First-principles data

We ran r2SCAN meta-GGA on CrRuPt2Cd2 (R3m) (remark: doubtful: it includes the strain energy of another functional's geometry) and found that its energy of formation is 0.21 eV per atom.
We ran DFT-LDA on WTa3STe7 (Pm) and found that its density of states within about 0.4 eV of the Fermi level is 0.547 states/eV per atom.
When Al3O4 (Imma) is calculated with r²SCAN+rVV10, the energy of formation is -2.83 eV per atom.
When SnSiO4 (I-4) is calculated with optB88-vdW, the volume is 16.5 Å³ per atom.
When Na2LaYO4 (C2/m) ([100] axis strained by -3%, remaining dimensions unchanged) is calculated with r2SCAN meta-GGA, the mean distance to the nearest neighbour is 2.346 Å, the shortest distance from La to its first shell of neighbours is 2.405 Å and the longest distance from La to its first shell of neighbours is 2.433 Å.
When TaMoS4 (P-6m2) is calculated with rev-vdW-DF2, the volume is 18.6 Å³ per atom.
When Mn3Ir (P6_3/mmc) is calculated with PET-OMAD-S (machine-learned potential) (remark: without LO-TO splitting), the top optical phonon is 282 cm⁻¹.
We ran r²SCAN+D3(BJ) on zincblende AlP (-4.5% [110] uniaxial strain) (remark: without LO-TO splitting) and found that its top optical phonon is 462 cm⁻¹. Measurements on unstrained AlP (F-43m) find a zone-centre TO phonon of 54.6 meV (300 K).
We ran PET-MAD-S 1.6 (machine-learned potential) on PbSiCSn (P3m1) and found that its bulk modulus is 56 GPa.
We ran revTPSS on Ru4Ge3C (R3) (+0.5% [0001] uniaxial strain) and found that its energy relative to the unstrained cell is 0.282 meV/atom and its uniaxial stress, positive in tension is 1.414 GPa.
We ran GGA-PBEsol on HfVSi2 (R-3m) and found that its density of states within about 0.2 eV of the Fermi level is 0.820 states/eV per atom and its mean Fermi velocity is 2.715 10⁵ m/s.
When Zr2Cr3Ru (P6_3/mmc) is calculated with GGA-PBE, the volume is 15.5 Å³ per atom.
We ran r2SCAN meta-GGA on TaVO5 (Pnma) and found that its volume is 16.5 Å³ per atom. As measured, it has a volume of 16.19 Å³/atom (diffraction).
When AsTe (Fm-3m) (+0.8% [111] uniaxial strain) is calculated with WC (remark: doubtful), the density of states within about 0.2 eV of the Fermi level is 0.576 states/eV per atom and the mean Fermi velocity is 14.33 10⁵ m/s.
When GaAl2P2Sb (P3m1) (lattice fixed to that of GaAl2P2As) is calculated with HSE06 hybrid DFT, the theoretical smallest direct gap is 0.911 eV.
When diamond-cubic Ge (Fd-3m) is calculated with r²SCAN+rVV10, the volume is 22.6 Å³ per atom. Experimentally, it has a volume of 22.64 Å³/atom (298 K, diffraction).
We ran GGA-PBE on SiO2 (Fd-3m) (at p = 1.5 GPa) and found that its lattice constant a is 7.439 Å, its density is 1.939 g/cm³, its mean distance to the nearest neighbour is 1.611 Å, its shortest distance from O to its first shell of neighbours is 1.611 Å, its longest distance from O to its first shell of neighbours is 1.611 Å and its change in volume is -1.024 %. As measured, SiO2 (high cristobalite (cubic), Fd-3m) at ambient pressure has a = 7.13 Å (high-temperature form, called alpha in source). As measured, SiO2 (β-cristobalite, Fd-3m) at ambient pressure has a density of 2.2 g/cm³.
When ordered Sn0.5Ge0.5O2 (P2_1/c) (biaxially strained by -0.5% in the (001) plane) is calculated with HSE06@PBE, the theoretical band gap is 2.49 eV.
When Ti2SSe3 (P3m1) is calculated with PBE+D3(BJ), the shear modulus (Hill average) is 17.96 GPa, the Young's modulus (Hill average) is 47.58 GPa, the elastic constant C11 is 128.1 GPa, the elastic constant C12 is 43.26 GPa, the elastic constant C13 is 19.53 GPa and the elastic constant C33 is 46.33 GPa.
We ran GGA-PBE on ErFe3BC2 (P63/mmc) and found that its energy of formation is 0.00 eV per atom.
We ran PBE+U on Gd5CuBi3 (P-62m) and found that its volume is 28.1 Å³ per atom.
When a sheet of WSeTe (+2.25% uniaxial strain along a shortest lattice vector) is calculated with HSE06@PBE (remark: doubtful), the electron affinity is 3.57 eV.
We ran GGA-PBEsol on MgSnZn2O4 (Cm) and found that its volume is 13.1 Å³ per atom.
We ran PET-OMat-S (machine-learned potential) on Co2NiPt3 (P-3m1) and found that its lowest optical phonon at the zone centre (negative if imaginary) is -51.70 cm⁻¹.
We ran GGA-PBEsol on ZnCdHgSe3 (P3m1) and found that its elastic constant C44 is 15.32 GPa, its Poisson's ratio (Hill average) is 0.357, its longitudinal speed of sound in a polycrystal is 3.454 km/s, its transverse speed of sound in a polycrystal is 1.628 km/s and its elastic Debye temperature is 183.3 K.
We ran DFT-LDA on trigonal GeSb4Te7 (biaxially strained by -2.4% in the (0001) plane) and found that its volume is 29.6 Å³ per atom.
We ran DFT-LDA on Ag3Al5 (P4/mmm) (biaxially strained by +3% in the (001) plane) and found that its density of states within about 0.2 eV of the Fermi level is 0.352 states/eV per atom.
We ran GGA-PBE on In2AlAs2Sb (Imm2) and found that its lattice constant a is 4.352 Å, its lattice constant b is 4.385 Å, its lattice constant c is 18.54 Å, its density is 4.960 g/cm³, its mean distance to the nearest neighbour is 2.631 Å and its shortest distance from Al to its first shell of neighbours is 2.548 Å.
We ran GGA-PBEsol on Li7NbO6 (R3) and found that its lattice constant a is 5.527 Å, its lattice constant c is 14.53 Å, its density is 3.078 g/cm³ and its mean distance to the nearest neighbour is 1.921 Å.
When Li2CoMn3O8 (R3m) is calculated with GGA-PBEsol, the lattice constant a is 5.691 Å, the lattice constant c is 14.10 Å, the density is 4.606 g/cm³, the mean distance to the nearest neighbour is 1.885 Å, the shortest distance from Co to its first shell of neighbours is 1.874 Å and the longest distance from Co to its first shell of neighbours is 1.945 Å.
We ran GFN1-xTB (tight binding) on W4SSe7 (Pm) and found that its volume is 18.6 Å³ per atom.
When Fe3Co2Cu7 (P-4m2) (at p = 4 GPa) is calculated with GGA-PBEsol, the density of states within about 0.4 eV of the Fermi level is 0.874 states/eV per atom, the spin polarisation near the Fermi level is -62.01 % and the largest spin moment on one atom is 2.562 μB.